DFT results

Crystal & Space group & System & Theory & Remark & Result & lab value \\
\hline
ordered Ge$_{0.25}$Si$_{0.75}$O$_{2}$ & P3 & - & PET-OMAD-S+D3(BJ) (machine-learned potential) & - & volume 15.8 Å³/atom & - \\
SiO2 & P6222 & - & HSE06@PBE & - & calculated smallest direct gap 7.462 eV & SiO2 (P42/mnm): optical gap = 8.75 eV (single crystal, 290 K, optical absorption threshold) \\
Si2GeSn & R3m & +0.8% uniaxial strain along [1-100] & PET-MAD-S 1.6 (machine-learned potential) & - & lowest optical phonon at the zone centre (negative if imaginary) 63.28 cm⁻¹ & - \\
WO3 & Cmcm & +1.2% uniaxial strain along [001] & r2SCAN & - & calculated smallest direct gap 1.638 eV & unstrained WO3 (P21/c): smallest direct gap = 3.5 eV (direct optical gap, photoelectrochemical) \\
MoSnS$_{2}$Se$_{2}$ & - & freestanding sheet & PBEsol & - & mean distance to the nearest neighbour 2.469 Å; height between the outermost atoms 3.132 Å; lattice constant a 3.458 Å; lattice constant b 6.588 Å; mean distance from the Mo site to its 6 nearest neighbours 2.494 Å & - \\
nitratine (NaNO3) & R-3c & - & HSE03 & - & calculated smallest direct gap 4.970 eV & - \\
MgZnTe2 & P-4m2 & +2.4% biaxial strain in the (110) plane & PBE+D3(BJ) & - & hole mass (harmonic mean over directions) 0.274 m_e & - \\
indium gallium nitride InGa$_{2}$N$_{3}$ & I$\bar{4}$m2 & -2% uniaxial strain along [001] & PBE0@PBE & - & calculated band gap 2.48 eV & - \\
ordered In$_{0.5}$Al$_{0.5}$N & P3m1 & +1% biaxial strain in the (0001) plane & GLLB-SC & - & calculated band gap 1.92 eV & In0.5Al0.5N (alloy, wurtzite, P63mc): optical gap = 2.56 eV (film, sputtered on sapphire, degenerate n-type 10^20-10^21 cm-3, Burstein-Moss shifted) \\
yttrium niobium oxide YNbO$_{4}$ & P$\bar{4}$m2 & at 5 GPa & r2SCAN & - & hole mass (harmonic mean over directions) 1.364 m_e & - \\
ThCr2Si2-type BaCo$_{2}$As$_{2}$ & I4/mmm & - & PBE & - & formation energy -0.60 eV/atom & - \\
thallium copper selenide TlCu$_{4}$Se$_{3}$ & P4/mmm & -3% uniaxial strain along [001] & PBE & - & density of states within about 0.2 eV of the Fermi level 0.375 states/eV per atom & - \\
ordered Zr$_{0.25}$Ti$_{0.75}$Si$_{0.5}$Ge$_{0.5}$ & Pm & +1.6% biaxial strain in the (010) plane, other dimensions held & MACE-MPA-0 (machine-learned potential) & - & energy relative to the unstrained cell 8.352 meV/atom; mean in-plane stress, positive in tension 4.947 GPa & - \\
Ag-Cu-Ni-Sn compound AgCuNiSn & Pmm2 & +3% uniaxial strain along [001] & vdW-DF-C09 & - & density of states within about 0.2 eV of the Fermi level 0.440 states/eV per atom & - \\
C15 HfZn$_{2}$ & Fd$\bar{3}$m & - & r2SCAN & - & bulk modulus 122 GPa & - \\
ordered NiSe$_{0.5}$Te$_{0.5}$ & - & freestanding sheet & PBEsol & doubtful & formation energy -0.17 eV/atom & - \\
lithium tin oxide Li$_{2}$Sn$_{2}$O$_{5}$ & Ccc2 & +0.5% uniaxial strain along [010] & PBEsol & - & lattice constant a 6.229 Å; lattice constant b 16.71 Å; lattice constant c 5.223 Å; density 4.047 g/cm³; mean distance to the nearest neighbour 1.937 Å; shortest distance from Sn to its first shell of neighbours 1.910 Å & - \\
CoBrCl & - & freestanding sheet, +1.5% biaxial strain in its plane & r2SCAN & - & magnetic moment 1.00 μB/atom & - \\
MnFe2Co & Pmmm & -1.5% uniaxial strain along [100] & MEAM (force field) & - & energy relative to the unstrained cell 0.806 meV/atom; uniaxial stress, positive in tension -1.515 GPa & - \\
tetragonal ZrAl$_{3}$ & - & - & PET-OMAD-S (machine-learned potential) & - & volume 17.0 Å³/atom & volume = 17.26 Å³/atom (diffraction) \\
strontium titanium iron oxide Sr$_{2}$TiFeO$_{6}$ & P4/mmm & - & PBEsol & doubtful & magnetic moment 0.28 μB/atom & - \\
ordered Hf$_{0.25}$Zr$_{0.5}$Ti$_{0.25}$O$_{2}$ & C2/m & - & PBEsol & without LO-TO splitting & highest zone-center phonon 786 cm-1 & - \\
molybdenum chromium nitride Mo$_{3}$CrN$_{4}$ & C2/m & at 10 GPa & PBEsol & - & longest distance from Mo to its first shell of neighbours 2.141 Å; change in volume -2.602 % & - \\
MoReS$_{2}$Te$_{2}$ & Imm2 & +3% biaxial strain in the (001) plane, other dimensions held & PET-OMAD-S (machine-learned potential) & - & energy relative to the unstrained cell 17.15 meV/atom; mean in-plane stress, positive in tension 3.943 GPa & - \\